Calculated properties

| Formula | Symmetry | System | Theory | Calculated energy gap [eV] | measured |
|---|---|---|---|---|---|
| Mo3WSe2Te6 | P-6m2 | +3.38% shear strain between [11-20] and [1-100] | PBE0@PBE | 1.43 | - |
| NiCuCa2O6 | P4/mmm | - | BLYP | 0.00 | - |
| CrSi2 | P6422 | at 1.5 GPa | GW (G0W0 from PBE) | 0.46 | CrSi2 (P6222) at ambient pressure: band gap = 0.35 eV |
| CsCl-type SiRu | - | - | MS2 | 0.00 | SiRu (P213): band gap = 0.31 eV (activated resistivity) |
| lanthanum niobate | Cmmm | - | HSEsol | 3.37 | LaNbO4 (C2/c): optical gap = 4.35 eV (from a fit that allows for excitons, at an unstated temperature, by diffuse reflectance, on a powder) |
| Zn2SnGeN4 | Pc | - | HSE06@PBE | 1.97 | - |
| Cd4SeTe3 | Pmm2 | - | HSE06@PBE | 1.27 | - |
| CuScS2 | P3m1 | - | PBE | 0.87 | band gap = 2.05 eV (powder, diffuse reflection spectroscopy) |
| Al2Ga3In3N8 | P3m1 | - | HSE06@PBE | 1.44 | - |
| NbAlAs2Br2 | - | sheet, +0.8% biaxial strain in its plane | HSE06@PBE | 1.13 | - |
| germanium monosulfide | Fm-3m | on the lattice of GeSe | PBE | 0.15 | unstrained GeS (Pnma): band gap = 1.6 eV |
| SrHfS3 | P4mm | - | HSE06@PBE | 1.63 | - |